## NbPt3S6Se2 (P2/m)
GFN1-xTB (tight binding) results
remark: without LO-TO splitting
maximum zone-center phonon frequency (no LO-TO splitting): 400 1/cm

## CoNb3S6 (P6322), (0001) in-plane biaxial strain of -1.5%
GFN1-xTB (tight binding) results
D(E) averaged from about 0.4 eV below to about 0.4 eV above E_F: 0.769 states/eV per atom
strain energy per atom: 2.469 meV atom⁻¹
average in-plane normal stress (+ tensile, − compressive): -2.130 GPa

## GaAl6SbAs6 (Imm2)
GFN1-xTB (tight binding) results
V/N: 22.5 Å3/atom

## hcp iridium
DFT-PBE results
D(E) averaged from about 0.2 eV below to about 0.2 eV above E_F: 1.163 states/eV per atom
mean magnitude of the group velocity on the Fermi surface: 5.473 10⁵ m/s
Hill shear modulus: 152.2 GPa
Young's modulus E in the Hill approximation: 399.8 GPa
c11: 619.1 GPa
c12: 208.6 GPa
experiment: Ir (Fm-3m): shear modulus = 209 GPa (polycrystal, 298 K); Ir (fcc, Fm-3m): Young's modulus = 517 GPa (293 K, static)

## HfNi5 (F-43m)
LDA (VWN) results
D(E) averaged from about 0.2 eV below to about 0.2 eV above E_F: 1.048 states/eV per atom

## rhombohedral antimony (R-3m), under uniaxial strain of +2% in the [11-20] direction
DFT-PBEsol results
min. optical phonon freq. at Γ (imag. as negative): 72.58 1/cm

## MnRuCo2Pt2Ni2 (P4/mmm)
DFT (r2SCAN) results
V/N: 12.8 Å3/atom

## Ga2PAs (P3m1), same cell size and shape as In2PAs
PBE0 results
remark: doubtful: the run may have ended in a false, metastable or unconverged electronic or spin state
calculated direct band gap: 0.338 eV
experiment: GaP0.5As0.5 (alloy, F-43m): smallest direct gap = 2.04 eV (polycrystal, 1e+17 carriers per cm³, 300 K, electroreflectance)

## calcite-type aluminum orthoborate, (0001) in-plane biaxial strain of -1.5%
DFT-PBEsol results
strain energy per atom: 7.301 meV atom⁻¹
average in-plane normal stress (+ tensile, − compressive): -9.509 GPa

## TiS2 (titanium(IV) sulfide) (P-3m1), +3% biaxial strain parallel to (0001), zero out-of-plane strain
LDA (VWN) results
remark: doubtful
D(E) averaged from about 0.2 eV below to about 0.2 eV above E_F: 0.168 states/eV per atom

## In2GaAlO6 (R3), +1.5% biaxial strain parallel to (11-20), zero out-of-plane strain
SevenNet-l3i5 (machine-learned potential) results
strain energy per atom: 5.338 meV atom⁻¹
average in-plane normal stress (+ tensile, − compressive): 4.983 GPa

## fluorite-type lutetium dihydride
DFT-PBEsol results
remark: without LO-TO splitting
maximum zone-center phonon frequency (no LO-TO splitting): 1210 1/cm
experiment: highest zone-centre phonon = 1200 cm⁻¹ (powder, Raman spectroscopy)

## FePtNi2 (Pmmm), (001) in-plane biaxial strain of +2.4%
DFT-PBEsol results
net magnetic moment μ: 1.09 μ_B/atom

## 1T-nickel ditelluride (P-3m1)
optB88-vdW results
D(E) averaged from about 0.2 eV below to about 0.2 eV above E_F: 0.551 states/eV per atom
mean magnitude of the group velocity on the Fermi surface: 5.639 10⁵ m/s
Drude ħω_p (rms average over x, y and z): 5.026 eV
intraband plasma energy for polarisation parallel to the basal plane: 5.121 eV
intraband plasma frequency ω_p (E ∥ c): 4.828 eV
(ρλ)_avg over directions: 13.11 10⁻¹⁶ Ω m²

## CuAlCl2Br2 (Cm), under uniaxial strain of -1% in the [010] direction
PBE+D3(BJ) results
strain energy per atom: 0.559 meV atom⁻¹
applied uniaxial stress (σ > 0 for tension): -0.713 GPa

## ZrHfMo2Si4 (Pmm2)
DFT-PBE results
V/N: 16.6 Å3/atom

## YScAlN3 (I4mm)
PET-OMAD-S (machine-learned potential) results
min. optical phonon freq. at Γ (imag. as negative): -202.0 1/cm

## GaAlAsSb (P3m1)
DFT-PBEsol results
Hill shear modulus: 34.04 GPa
Young's modulus E in the Hill approximation: 86.02 GPa
c11: 111.8 GPa
c12: 40.69 GPa
c13: 28.17 GPa

## SrNi2As2 (I4/mmm), (001) in-plane biaxial strain of +3%
DFT-PBEsol results
D(E) averaged from about 0.2 eV below to about 0.2 eV above E_F: 0.549 states/eV per atom

## GaB3N3As (Pmm2), pressure: 2 GPa
HSE06@PBE results
calculated band-gap energy: 1.71 eV

## Ti3GeO8 (Immm)
DFT-PBE results
calculated band-gap energy: 1.38 eV

## VCo2NiSi2 (Pmc21)
SevenNet-0 (machine-learned potential) results
V/N: 11.7 Å3/atom

## Co10NiCu (P3m1), +1.6% biaxial strain parallel to (0001), zero out-of-plane strain
EAM (force field) results
strain energy per atom: 6.851 meV atom⁻¹
average in-plane normal stress (+ tensile, − compressive): 5.868 GPa

## CoPtNi2Si4 (Pm), +2% biaxial strain in the (010) plane
DFT-PBE results
D(E) averaged from about 0.4 eV below to about 0.4 eV above E_F: 0.308 states/eV per atom
strain energy per atom: 4.998 meV atom⁻¹
average in-plane normal stress (+ tensile, − compressive): 3.064 GPa